First-principles data

IrCoGe$_{4}$ (space group P4/mmm, tetragonal) / r²SCAN / average DOS within approximately ±0.4 eV of the Fermi level: 0.404 states/eV per atom
Y$_{2}$RhSi (space group Amm2, orthorhombic) / r²SCAN / average DOS within approximately ±0.2 eV of the Fermi level: 0.677 states/eV per atom / Fermi velocity averaged over the Fermi surface: 3.157 10⁵ m/s
ZrInSeS (space group R3m) / r²SCAN (remark: without LO-TO splitting) / highest Γ-point phonon frequency: 309 1/cm
Zn$_{3}$CdSSe$_{2}$Te (space group P1, triclinic), -0.8% uniaxial strain along [001] / r²SCAN / volume: 25 Å³/atom
AlN (space group P4$_{2}$/mnm, tetragonal), +2% biaxial strain in the (110) plane / PET-MAD-S 1.6+D3(BJ) (machine-learned potential) / volume: 11 Å³/atom [observed: unstrained AlN (P63mc): volume = 10.43 Å³/atom (diffraction)]
Ti$_{3}$C$_{2}$P (space group P6$_{3}$/mmc, hexagonal) / PET-MAD-S 1.6 (machine-learned potential) / compression modulus: 198 GPa
CsMgTlF4 (space group I4mm) / HSE / compression modulus: 29 GPa
MgIrZn$_{2}$ (space group I-4m2, tetragonal) / GGA-PBEsol / average DOS within approximately ±0.2 eV of the Fermi level: 0.353 states/eV per atom / Fermi velocity averaged over the Fermi surface: 6.506 10⁵ m/s / VRH shear modulus G: 45.91 GPa / Young's modulus E in the Hill approximation: 123.9 GPa / elastic stiffness coefficient c$_{11}$: 164.6 GPa / elastic stiffness coefficient c$_{12}$: 146.9 GPa
RuIrNiAl$_{3}$ (space group P3m1, trigonal) / r²SCAN / c-axis resistivity scaling figure of merit (ρ$_{0λ}$): 15.12 10⁻¹⁶ Ω m²
Ni$_{6}$Ga$_{4}$AlSi (space group I4/mmm, tetragonal) / r²SCAN / heat of formation: -0.4 eV atom⁻¹
CoIn (space group Pm-3m, cubic), on the lattice of RhIn / PBEsol+SOC / average DOS within approximately ±0.2 eV of the Fermi level: 0.927 states/eV per atom / largest on-site spin moment: 0.612 μB / max. abs. orbital moment on a single atom: 0.039 μB
BePbN$_{2}$ (space group I-42d, tetragonal) / MACE-MPA-0 (machine-learned potential) / heat of formation: 0.1 eV atom⁻¹
Ag$_{8}$Al (space group I4/mmm, tetragonal), -1.5% biaxial strain in the (110) plane / SevenNet-l3i5 (machine-learned potential) / strain energy: 1.806 meV per atom / mean in-plane normal stress in the tension-positive convention: -1.149 GPa
ordered Cd$_{0.75}$Zn$_{0.25}$O (space group P-43m, cubic), +1% biaxial strain in the (110) plane / HISS / theoretical minimum direct band gap: 2.007 eV / strain energy: 1.524 meV per atom / mean in-plane normal stress in the tension-positive convention: 1.661 GPa [observed: unstrained Cd0.75Zn0.25O (alloy, Fm-3m): optical gap = 2.8 eV]
SrAgGa$_{2}$Sn (space group Imm2, orthorhombic) / HSE / theoretical band gap: 0.0 eV
tetragonal WO$_{3}$ (space group P4/nmm, tetragonal) / HSEsol / theoretical band gap: 1.7 eV [observed: WO3 (phase not stated): band gap = 2.7 eV (indirect, approximate)]